{"formula": "rutile (titanium dioxide)", "xc": "vdW-DF-C09", "computed direct band gap [eV]": 1.808, "measured": "smallest direct gap 3.2 eV (rutile)"}
{"formula": "rhombohedral Li2SiSeO6", "sg": "R3", "xc": "HSE06+BSE", "binding energy of the lowest Q = 0 exciton [eV]": 2.011, "lowest bright exciton energy [eV]": 4.571, "index of refraction at 589 nm (excitons included)": 1.858}
{"formula": "hexagonal Co4NiCu", "sg": "P-6", "xc": "DFT (LDA)", "DOS near E_F (about ±0.2 eV) [states/eV per atom]": 0.987, "spin polarisation in the vicinity of the Fermi level [%]": -67.75, "Voigt–Reuss–Hill shear modulus [GPa]": 106.3, "polycrystalline Young's modulus (Hill) [GPa]": 279.7, "stiffness matrix element C11 [GPa]": 409.9, "stiffness matrix element C12 [GPa]": 203.8}
{"formula": "monoclinic BaCa5O6", "sg": "C2/m", "case": "-1.5% isotropic strain within the (001) plane", "xc": "DFT (PBEsol)", "remark": "doubtful", "m_e* [m_e]": 0.53}
{"formula": "orthorhombic HfZr2PtAu2Al3", "sg": "Amm2", "case": "-4.5% biaxial (001) strain at constant perpendicular cell length", "xc": "DFT (r2SCAN)", "DOS near E_F (about ±0.2 eV) [states/eV per atom]": 0.316, "E(ε) − E(0) [meV atom⁻¹]": 94.46, "⟨σ_∥⟩ (tension positive) [GPa]": -20.62}
{"formula": "orthorhombic Rh2Pt7", "sg": "Fmmm", "xc": "DFT (r2SCAN)", "remark": "without LO-TO splitting", "highest Γ-point phonon frequency [cm-1]": 189}
{"formula": "NiAs-type AlAs", "sg": "P63/mmc", "case": "+1% uniaxial strain along [0001]", "xc": "HSEsol+SOC", "DOS near E_F (about ±0.2 eV) [states/eV per atom]": 0.154, "average Fermi velocity [10⁵ m/s]": 6.955, "E(ε) − E(0) [meV atom⁻¹]": 0.657, "axial stress under uniaxial loading (tensile positive) [GPa]": 1.300}
{"formula": "monoclinic La2Mo2C3", "sg": "C2/m", "case": "+1.5% isotropic strain within the (100) plane", "xc": "SevenNet-0 (machine-learned potential)", "E(ε) − E(0) [meV atom⁻¹]": 2.510, "⟨σ_∥⟩ (tension positive) [GPa]": 1.511}
{"formula": "VNi", "sg": "I41/amd", "xc": "SevenNet-0 (machine-learned potential)", "remark": "without LO-TO splitting", "highest Γ-point phonon frequency [cm-1]": 202}
{"formula": "monoclinic La4ZnCd2HgSi4", "sg": "C2", "xc": "BLYP", "DOS near E_F (about ±0.4 eV) [states/eV per atom]": 0.631}
{"formula": "hexagonal LaSH", "sg": "P-6m2", "xc": "QSGW", "computed direct band gap [eV]": 3.954}
{"formula": "trigonal In5AlP4Bi2", "sg": "P3m1", "xc": "DFT (PBEsol)", "mean atomic volume [Å³/atom]": 28.2}
{"formula": "tetragonal CuRuTa2", "sg": "P4/mmm", "xc": "PET-OMat-S (machine-learned potential)", "compression modulus [GPa]": 216}
{"formula": "orthorhombic PdSiTe", "sg": "Pca2_1", "xc": "LAK", "remark": "doubtful: the average over energy may be far from the value at the Fermi level itself, and can even change the other way", "DOS near E_F (about ±0.4 eV) [states/eV per atom]": 0.161}
{"formula": "triclinic Sr10N4SeS3", "sg": "P1", "xc": "hybrid DFT (HSE06)", "mean atomic volume [Å³/atom]": 25.4}
{"formula": "orthorhombic Ta3Mo5", "sg": "Imm2", "case": "at a pressure of 2 GPa", "xc": "r2SCAN+rVV10", "DOS near E_F (about ±0.2 eV) [states/eV per atom]": 0.466}
{"formula": "cubic TiRh3B", "sg": "Pm-3m", "xc": "DFT (PBEsol)", "computed electronic band gap [eV]": 0.00}
{"formula": "monoclinic InAl3N3As", "sg": "Cm", "case": "at the lattice parameters of InAl3N3P", "xc": "DFT (r2SCAN)", "DOS near E_F (about ±0.2 eV) [states/eV per atom]": 0.098}
{"formula": "triclinic Cd2SnGeP4", "sg": "P1", "xc": "hybrid DFT (HSE06)", "remark": "doubtful: it includes the strain energy of another functional's geometry", "energy per atom referenced to the I-4 atomic arrangement [meV atom⁻¹]": 59.68}
{"formula": "alpha-tungsten monoboride", "xc": "optPBE-vdW", "mean atomic volume [Å³/atom]": 10.6, "measured": "volume 10.27 Å³/atom (diffraction)"}
{"formula": "monoclinic B4SbAsP2", "sg": "Pm", "case": "+1.5% [010]/[001] shear strain", "xc": "TASK", "harmonic mean of the directional hole effective masses [m_e]": 0.289}
{"formula": "marcasite iron disulfide", "sg": "Pnnm", "case": "ε_[010] = +1.2%, uniaxial", "xc": "TPSS", "harmonic mean of the directional hole effective masses [m_e]": 0.883, "E(ε) − E(0) [meV atom⁻¹]": 2.254, "axial stress under uniaxial loading (tensile positive) [GPa]": 4.468}
{"formula": "orthorhombic Ru4NiCu3Al8", "sg": "Amm2", "xc": "DFT (r2SCAN)", "DOS near E_F (about ±0.4 eV) [states/eV per atom]": 0.320}
{"formula": "Li2ReCl6", "sg": "P-31m", "xc": "r2SCAN+rVV10", "remark": "not the ground state", "computed electronic band gap [eV]": 1.75}
{"formula": "monoclinic CaNa2I4", "sg": "C2/m", "xc": "DFT (PBEsol)", "formation energy per atom [eV/atom]": -1.54}
{"formula": "tetragonal Pt12Ag3Sn", "sg": "P4/mmm", "xc": "MACE-MPA-0 (machine-learned potential)", "stiffness matrix element C44 [GPa]": 73.20, "Poisson's ratio (Voigt–Reuss–Hill average)": 0.369, "aggregate compressional wave velocity V_P [km/s]": 3.768, "transverse wave speed c_T in a polycrystalline solid [km/s]": 1.715, "Debye temperature (elastic) [K]": 228.0}
{"formula": "Sr6SnSiNF", "sg": "F-43m", "xc": "DFT (r2SCAN)", "remark": "doubtful: the gap is so narrow that the bands may be inverted", "harmonic mean of the directional hole effective masses [m_e]": 0.068}
{"formula": "RhCo3Ni2Pt6", "sg": "I4/mmm", "xc": "mBEEF", "magnetization M [μ_B/atom]": 0.86}
{"formula": "hexagonal iron(II) sulfide (FeS)", "sg": "P-6m2", "case": "at the lattice parameters of TiS", "xc": "DFT (PBEsol)", "compression modulus [GPa]": 63, "measured": "unstrained FeS (troilite, P-62c): bulk modulus 82 GPa (single crystal, diamond-anvil XRD)"}
{"formula": "rhombohedral LaHI2", "sg": "R3m", "xc": "MACE-MPA-0+D3(BJ) (machine-learned potential)", "compression modulus [GPa]": 19}
{"formula": "tetragonal Ga4As3Sb", "sg": "P-4m2", "xc": "MS1", "computed electronic band gap [eV]": 0.23, "measured": "GaAs0.75Sb0.25 (alloy, F-43m): band gap 1.08 eV (film, 300 K, photoemission)"}
{"formula": "rhombohedral Pb3Cd2S3Te2", "sg": "R3m", "xc": "DFT (PBEsol)", "harmonic mean of the directional hole effective masses [m_e]": 0.480}